PBEsol predicts that In2O3: In2O3 with 2 F and 1 H added, in charge state −1, structure f12803 has a relative energy (starting structure = 0) of 0.06 eV.
r2SCAN+rVV10 gives a (0 0 1)-oriented Ag2AuTe2Tl surface [C2/m, no. 12] a surface energy per unit area of 0.33 J m-2.
PBEsol gives Si: silicon with 2 B added and 4 Si removed, in charge state −1, structure 4ef3e0 a relative energy (starting structure = 0) of -0.20 eV.
the Hubbard-I limit (on PBEsol, with multiplets scaled to measurement) predicts that Ca2NdMg4Ge4 [Immm] has a Hubbard-I f-ion valence of 3 and an energy to transfer an electron from the valence band to the f shell (Hubbard-I) of 1.8 eV.
r2SCAN meta-GGA predicts that Ta3S2 [P2/c] has a Wulff-averaged surface energy of 0.36 J m-2, a Wulff area fraction of the main facet family of 78 %, an equilibrium crystal shape (ECS) flatness of 5.21, an equilibrium crystal shape (ECS) elongation of 1.76, a sphericity of the equilibrium crystal shape of 0.52 and a formation energy ΔE_f for a 5 nm crystallite of -0.749 eV/atom.
r2SCAN meta-GGA gives a (0 0 1)-oriented LaN2Th surface [I41/amd, no. 141] a surface energy per unit area of 1.01 J m-2.
RPBE gives a (0 0 1)-oriented Nd4Ni2PbSb3 surface [Cmm2, no. 35] an energy of hydrogen adsorption with the revised Perdew–Burke–Ernzerhof (RPBE) functional of -0.07 eV, a RPBE-calculated adsorption energy E_ads for CH3 of 1.21 eV and an energy of adsorption of H minus that of CH3 using the Hammer–Hansen–Nørskov revised PBE (RPBE) functional of -1.27 eV.
r2SCAN+rVV10 predicts that LuRbSe2 [P63/mmc, no. 194] has a volume per atom of 29.0 A^3/atom. When LuRbSe2 (R-3m) is measured, the volume is 29.06 Å³/atom (153 K, diffraction).